{"formula": "Ni6AgSb", "sg": "P-6m2", "xc": "PBEsol", "volume [Å3/atom]": 12.2}
{"formula": "ordered ScTe0.5S0.5", "sg": "R-3m", "xc": "r2SCAN", "ΔEf [eV per atom]": -1.74}
{"formula": "Ga4AsPSb2", "sg": "I-4", "case": "+1.5% uniaxial strain along [100], other dimensions held", "xc": "r2SCAN", "remark": "without LO-TO splitting", "highest-frequency Γ mode without LO–TO splitting [cm⁻¹]": 334}
{"formula": "Cs3HF2", "sg": "P-3m1", "xc": "PET-MAD-S 1.6 (machine-learned potential)", "B0 [GPa]": 18}
{"formula": "C2INO", "sg": "P-1", "case": "at 8 GPa", "xc": "LDA", "remark": "doubtful: it relaxed to a cell whose proportions differ from the given one's by over 8%", "volume [Å3/atom]": 13.6}
{"formula": "NbV3Au3", "sg": "P6mm", "xc": "PBEsol", "remark": "not the ground state; doubtful: two programs disagree under PBEsol", "ΔE_mix vs. P6/mmm Nb4Au3 and P6/mmm V4Au3 [meV per atom]": 53.31}
{"formula": "Sr2Y", "sg": "I4/mmm", "case": "on the lattice of Sr2Ca", "xc": "PBEsol", "nearest-neighbor distance averaged over all atoms [Å]": 3.882, "mean bond length between the Y site and its 12 nearest neighbours [Å]": 3.956}
{"formula": "Li2YBiTe4", "sg": "P2/m", "xc": "r2SCAN", "a-axis lattice constant [Å]": 7.538, "length of lattice vector b [Å]": 4.376, "c [Å]": 7.610, "ρ_calc [g/cm3]": 5.777, "nearest-neighbor distance averaged over all atoms [Å]": 3.071, "lattice angle β of the conventional cell [°]": 109.7}
{"formula": "YAsS2", "sg": "Cm", "xc": "LDA", "effective mass of electrons [mₑ]": 0.44}
{"formula": "HfPtNiSi2", "sg": "I-4m2", "xc": "rVV10", "ΔEf [eV per atom]": -0.64}
{"formula": "Cd2CuInSe4", "sg": "Cm", "xc": "PBEsol+D3", "remark": "doubtful: it includes the strain energy of another functional's geometry", "ΔEf [eV per atom]": -0.44}
{"formula": "Ba2Cu3AgO4", "sg": "C2/m", "case": "at 3 GPa", "xc": "PBEsol", "lowest q = 0 optical phonon frequency ν_opt (minus sign if imaginary) [cm⁻¹]": 19.50}
{"formula": "K2CdBr2Cl2", "sg": "C2/m", "case": "-2.25% biaxial strain in the (001) plane", "xc": "PBEsol", "strain energy Es [meV per atom]": 2.206, "⟨σ∥⟩ (tension positive) [GPa]": -0.536}
{"formula": "IrRhZnAl", "sg": "F-43m", "case": "-1.6% biaxial strain in the (110) plane", "xc": "HSE06", "theoretical electronic band gap [eV]": 0.00}
{"formula": "MgNiGa", "sg": "I4mm", "xc": "HISS", "B0 [GPa]": 85}
{"formula": "YScIn2N4", "sg": "Cm", "xc": "r2SCAN", "effective mass of electrons [mₑ]": 0.18}
{"formula": "AuCN", "sg": "P6mm", "xc": "rev-vdW-DF2", "remark": "without LO-TO splitting", "highest-frequency Γ mode without LO–TO splitting [cm⁻¹]": 2248, "lab value": "highest zone-centre phonon = 2236 cm⁻¹ (powder, infrared spectroscopy)"}
{"formula": "CaCuO2", "sg": "P4/mmm", "xc": "r2SCAN", "remark": "without LO-TO splitting", "highest-frequency Γ mode without LO–TO splitting [cm⁻¹]": 600, "lab value": "CaCuO2 (infinite-layer, P4/mmm): highest zone-centre phonon = 573 cm⁻¹ (film, 300 K, infrared reflectivity)"}
{"formula": "hexagonal CdSe", "case": "+0.5% biaxial strain in the (10-10) plane", "xc": "HSE06", "theoretical Eg^dir [eV]": 1.538, "lab value": "unstrained CdSe (wurtzite, P63mc): band gap = 1.73 eV (at Γ)"}
{"formula": "RbCsPb2As2", "sg": "C2/m", "xc": "r2SCAN+D3(BJ)", "DOS within ~0.2 eV of EF [states/eV per atom]": 0.042}
{"formula": "RhCu2Mg3", "sg": "P4/mmm", "xc": "HSE06", "remark": "without LO-TO splitting", "highest-frequency Γ mode without LO–TO splitting [cm⁻¹]": 317}
{"formula": "HfMo2N", "sg": "P4/nmm", "xc": "PET-OMat-S (machine-learned potential)", "volume [Å3/atom]": 13.9}
{"formula": "YZr2N3", "sg": "P-3m1", "xc": "r2SCAN", "DOS within ~0.2 eV of EF [states/eV per atom]": 0.261, "intraband plasma frequency ωp (isotropic average) [eV]": 6.133, "Drude ħω_p (ab-plane component) [eV]": 6.433, "c-axis Drude plasma frequency [eV]": 5.485, "direction-averaged ρλ [10⁻¹⁶ Ω m²]": 11.23, "ρλ figure of merit for basal-plane transport [10⁻¹⁶ Ω m²]": 10.14}
{"formula": "AgMnInTe3", "sg": "P1", "xc": "r2SCAN", "a-axis lattice constant [Å]": 4.540, "length of lattice vector b [Å]": 6.445, "c [Å]": 7.855, "ρ_calc [g/cm3]": 5.509, "nearest-neighbor distance averaged over all atoms [Å]": 2.740, "shortest Ag–neighbor distance in the first coordination shell [Å]": 2.776}
{"formula": "MnHfH6", "sg": "R-3m", "xc": "PBEsol", "DOS within ~0.2 eV of EF [states/eV per atom]": 0.285, "spin polarisation near the Fermi level [%]": -94.33, "Hill-averaged shear modulus GH [GPa]": 25.41, "modulus of elasticity (Hill average) [GPa]": 71.51, "maximum site-projected spin moment [Bohr magnetons]": 0.893, "νH": 0.407}
{"formula": "TaNbWZn", "sg": "I4/mmm", "xc": "N12", "theoretical electronic band gap [eV]": 0.00}
{"formula": "Cs2PbSb2", "sg": "Ibam", "xc": "r2SCAN", "ΔEf [eV per atom]": -0.45}
{"formula": "AgAlS2", "sg": "P-4m2", "xc": "WC+SOC", "theoretical electronic band gap [eV]": 1.40, "lab value": "AgAlS2 (chalcopyrite, I-42d): band gap = 3.13 eV"}
{"formula": "Ti2Cd", "sg": "I4/mmm", "xc": "r2SCAN", "lowest q = 0 optical phonon frequency ν_opt (minus sign if imaginary) [cm⁻¹]": 104.6}
{"formula": "YNiHgGe2", "sg": "I-4m2", "case": "+2.25% biaxial strain in the (001) plane", "xc": "r2SCAN-L", "DOS within ~0.2 eV of EF [states/eV per atom]": 0.283, "strain energy Es [meV per atom]": 6.855, "⟨σ∥⟩ (tension positive) [GPa]": 2.402}
{"formula": "NiCu2Sn2", "sg": "P-6m2", "case": "+2.4% shear strain between [1-100] and [0001]", "xc": "MS-PBEl", "DOS within ~0.2 eV of EF [states/eV per atom]": 0.254}
{"formula": "Hf2CoN", "sg": "Cmcm", "xc": "PET-MAD-S 1.6 (machine-learned potential)", "remark": "without LO-TO splitting", "highest-frequency Γ mode without LO–TO splitting [cm⁻¹]": 514}